Simulation summary

| Compound | Space group | lab value | Theory | Bulk modulus B [GPa] |
|---|---|---|---|---|
| chalcopyrite copper gallium sulfide | I-42d, #122 | bulk modulus = 96 GPa (gallite, isothermal, static compression) | rVV10, under hydrostatic pressure | 74 |
| niobium (Nb) | Im-3m, #229 | bulk modulus = 170 GPa (polycrystal, 293 K) | r²SCAN | 176 |
| rhombohedral lithium niobate | R3c, #161 | bulk modulus = 112 GPa | AM05 | 106 |
| AlB2-type scandium diboride | P6/mmm, #191 | bulk modulus = 196 GPa (powder, high-pressure X-ray diffraction) | LAK | 200 |
| Cs2AgBiBr6 | Fm-3m | bulk modulus = 27.3 GPa | optB88-vdW | 26 |
| dinickel silicide (Ni2Si) | Pnma, #62 | bulk modulus = 147 GPa (Pbnm, third-order Birch-Murnaghan fit to 75 GPa, X-ray diffraction) | LAK, Reuss's bound, as under hydrostatic pressure | 176 |
| NaAl11O17 | P63/mmc | bulk modulus = 150 GPa (β-Al2O3) | HSE06+D3 | 171 |
| α-molybdenum disilicide | - | bulk modulus = 191.8 GPa (tetragonal, about 95% dense, 5.991 g/cc) | r2SCAN0 | 241 |
| L12 trinickel silicide | - | - | vdW-DF2 | 168 |
| nickel orthovanadate (Ni3V2O8) | Cmce, #64 | bulk modulus = 143 GPa (powder, high-pressure X-ray diffraction to 7.6 GPa) | vdW-DF2 | 118 |
| cubic barium fluoride | Fm-3m, #225 | bulk modulus = 58.38 GPa (fluorite, single crystal, 298 K, adiabatic, from single-crystal constants, ultrasonic pulse) | r2SCAN+rVV10 | 64 |
| sursassite (Mn2Al3Si3O11(OH)3) | - | - | r²SCAN | 147 |
| beta-iron monoboride | Pnma, #62 | bulk modulus = 248 GPa (powder, X-ray diffraction in a diamond anvil cell to 24 GPa) | r2SCANh | 180 |
| cubic yttria | - | bulk modulus = 147 GPa (C-type cubic bixbyite, powder, high-pressure XRD) | r²SCAN | 149 |
| rock-salt yttrium monosulfide | - | bulk modulus = 96.95 GPa | BLYP | 85 |
| hcp magnesium | - | bulk modulus = 35.6 GPa (isothermal) | GGA-PBEsol | 38 |